DFT results

Formula	Space group	Case	experiment	Functional	Result
rutile-type ruthenium(IV) oxide	-	uniaxially strained by +0.5% along [100]	-	AM05	density of electronic states g(E) within roughly 0.2 eV on either side of the Fermi level 0.588 states/eV per atom; E(ε) − E(0) 0.048 meV/atom; σ (uniaxial, tension positive) 0.411 GPa
eta-manganese(II) nitride	#139	-	ordered moment 3.4 μB (for Mn, 11 K, neutron powder diffraction)	r2SCAN	density of electronic states g(E) within roughly 0.4 eV on either side of the Fermi level 0.307 states/eV per atom; maximum atom-resolved spin moment 3.540 μB
Pb₃SeO₄I₂	#38	-	-	r²SCAN+rVV10	CBM effective mass 0.52 m0
Pt₇Mg	#225	-	-	r2SCAN	volume 15.2 Å³/atom
body-centered tetragonal indium	-	uniaxially strained by +0.8% along [110]	unstrained In (I4/mmm): volume 26.14 Å³/atom (diffraction)	r2SCAN	volume 26.4 Å³/atom
C49 zirconium disilicide	-	-	-	HSE12s	density of electronic states g(E) within roughly 0.2 eV on either side of the Fermi level 0.218 states/eV per atom
Ta4CoSi	I422	-	-	PBEsol+DMFT	maximum long-time d-shell magnetic moment in the paramagnetic phase 0.154 μB; max. d-shell μ_inst 1.469 μB; quasiparticle mass enhancement factor m*/m_b 1.068
CaLa2Ga3	P4/mmm	+1.2% uniaxial strain along [001]	-	PBEsol	density of electronic states g(E) within roughly 0.2 eV on either side of the Fermi level 0.807 states/eV per atom; E(ε) − E(0) 0.363 meV/atom; σ (uniaxial, tension positive) 0.360 GPa